Computed values

[CHGNet 0.3.0 (machine-learned potential)] H4Pb2CuO4Cl2 (space group P4mm, tetragonal), (001) biaxial strain, ε = -2%: cell volume per atom = 15.0 Å³/atom; vs observed: unstrained H4Pb2CuO4Cl2 (P4mm): volume = 14.63 Å³/atom (diffraction)
[GGA-PBE] Zr3Ta5C8 (space group R-3m, rhombohedral), +1.6% uniaxial deformation along [0001]: electronic DOS in a window of about ±0.4 eV centered on the Fermi energy = 0.282 states/eV per atom
[PBEsol+D3] SnSi6C7 (space group R3m, rhombohedral), -0.75% uniaxial deformation along [0001]: hole effective mass (harmonic mean over directions) = 0.594 m0
[GGA-PBEsol] Al5P4As (space group I-4, tetragonal): bulk modulus = 84 GPa
[HSE06@PBE] W3MoO12 (space group Pmm2), +3% uniaxial strain along [001], other dimensions held: calculated minimum direct band gap = 1.993 eV
[BLYP] HfV3O8 (space group Pmmm, orthorhombic), (001) biaxial strain, ε = +4.5% (remark: doubtful): electronic DOS in a window of about ±0.4 eV centered on the Fermi energy = 0.572 states/eV per atom, degree of spin polarisation around E_F = 99.28 %
[optB88-vdW] fcc magnesium metal: bulk modulus = 32 GPa; vs observed: Mg (P63/mmc): bulk modulus = 35.4 GPa (300 K)
[r²SCAN+D3(BJ)] LuCu2InO4 (space group P-3m1, trigonal): cell volume per atom = 13.9 Å³/atom